Calculated properties

Task: estimate the LDA result for Sr4Rh2Au2CN [I4/mmm, #139] (remark: doubtful: it includes the strain energy of another functional's geometry).
Answer: heat of formation -0.55 eV per atom

Task: estimate the MACE-MPA-0 (machine-learned potential) result for CrCuAl [I4mm, #107] (remark: not the ground state; doubtful: it relaxed to a cell whose proportions differ from the given one's by over 8%).
Answer: heat of formation 0.05 eV per atom

Q: What does PBEsol give for Ir4MgZnHf2 [I4/mmm]?
A: The heat of formation is -0.74 eV per atom.

Task: estimate the optB88-vdW result for IrGa [R-3m, #166].
Answer: heat of formation -0.24 eV per atom
When IrGa (Pm-3m) is measured, the formation enthalpy is -86.6 kJ/mol (give or take 0.019, by direct synthesis calorimetry).

Q: What does MACE-MPA-0+D3(BJ) (machine-learned potential) give for ordered Si0.5Ge0.5SbSe3 [R-3, #148] (ordered, space group R-3, 100% unlike pairs)?
A: The heat of formation is -0.30 eV per atom.

Task: estimate the PET-OMAD-S (machine-learned potential) result for InGaAl4Sb4P2 [Cm, #8].
Answer: heat of formation -0.17 eV per atom

Q: What does PET-OMat-S (machine-learned potential) give for TiV3W8 [P-4m2, #115]?
A: The heat of formation is 0.34 eV per atom.

Q: What does r²SCAN give for Mo3Ir [Pm-3n]?
A: The heat of formation is -0.10 eV per atom.